Calculated properties

[r²SCAN+U] CaFeTiSb2P6O24 in R3, rhombohedral: ρ_calc = 3.55 g cm⁻³, energy relative to competing phases = 24 meV atom⁻¹
[r²SCAN+rVV10] Ir2CsB2 in I4/mmm, tetragonal: formation energy per atom = 0.29 eV atom⁻¹
[DFT (r2SCAN)] Al3CuLi2Ge6N12 (130) in Pc, monoclinic (remark: may be polar): surface energy per unit area = 1.94 J m-2
[DFT (r2SCAN)] Zn2MgO3 in Immm, orthorhombic: ρ_calc = 5.87 g cm⁻³, energy relative to competing phases = 64 meV atom⁻¹, cohesive energy (E_coh) = 4.20 eV atom⁻¹
[DFT (r2SCAN)] RuNbSi2 in Pnma, orthorhombic: modulus of rigidity = 119 GPa, Young's modulus of elasticity = 302 GPa
[DFT (r2SCAN)] GaZn8LiSe2S8 (001) in P2_1, monoclinic: semilocal ionization energy = 5.89 eV, electron affinity (semilocal DFT) = 3.63 eV
[r²SCAN+U] TiNi2Li3O6 in C2, monoclinic: modulus of rigidity = 76 GPa, Young's modulus of elasticity = 191 GPa
[DFT (r2SCAN)] tricalcium orthophosphate in P2_1/c, monoclinic: V/N = 14.6 Å³/atom [expt.: Ca3(PO4)2 (R-3m): volume = 11.42 Å³/atom (diffraction)]
[DFT (PBEsol)] PtMo3Ta4C2N4 in P-6m2, hexagonal, rich: C: surface energy γ of the lowest-energy face in its most stable termination at the carbon-rich limit = 2.00 J m-2, WF of the most easily formed facet in its most stable termination at the carbon-rich chemical potential limit = 5.39 eV
[hybrid DFT (HSE06)] thorium orthogermanate in P2_1/c, monoclinic: net magnetic moment μ = 0.00 Bohr magnetons per atom
[DFT (r2SCAN)] TiCrRbO4 in P2_1/m, monoclinic: ρ_calc = 4.12 g cm⁻³, energy relative to competing phases = 2 meV atom⁻¹, cohesive energy (E_coh) = 5.63 eV atom⁻¹
[DFT (r2SCAN)] Ba6Ge14OsSi9O54 in Pm, monoclinic: formation energy per atom = -2.41 eV atom⁻¹
[r²SCAN+D4] Ta52GaSe27 in I4, tetragonal: V/N = 24.8 Å³/atom
[r²SCAN+rVV10] Bi2Hf in Pnnm, orthorhombic: formation energy per atom = -0.20 eV atom⁻¹
[a learned potential (on structures that it relaxed and DFT didn't)] TiGa2O5 in Cmcm, orthorhombic, ion: Cu, by: interstitial, directions: 1: MLIP migration barrier of interstitial Cu along the lowest-energy path = 0.98 eV
[G0W0 with spin-orbit coupling] yttrium digermanate in C2/m, monoclinic: theoretical band gap = 6.79 eV
[DFT (r2SCAN)] Ca4ZnO5 in R-3m, (10-17) surface: surface energy per unit area = 0.84 J m-2
[r²SCAN+rVV10] VHgO3 (01-1) in P-1, triclinic: surface energy per unit area = 0.41 J m-2
[DFT (r2SCAN)] NbNi6Al in P4/mmm, (001) surface, no spin: surface energy per unit area = 2.52 J m-2
[r²SCAN+rVV10] TiSe5 in Cmcm, orthorhombic: formation energy per atom = -0.65 eV atom⁻¹
[HSEsol] Al2Mg2LiPTe4 in P2_1, monoclinic: formation energy per atom = -0.84 eV atom⁻¹
[DFT (r2SCAN)] In9Rh4La11 (110) in Cmmm, orthorhombic: surface energy per unit area = 0.84 J m-2
[DFT (r2SCAN)] Ti7Zr5O24 in Pc, monoclinic: formation energy per atom = -3.49 eV atom⁻¹
[hybrid DFT (HSE06)] In2SeS in P3m1: theoretical min. direct gap = 1.85 eV, theoretical Eg (with SOC) = 0.93 eV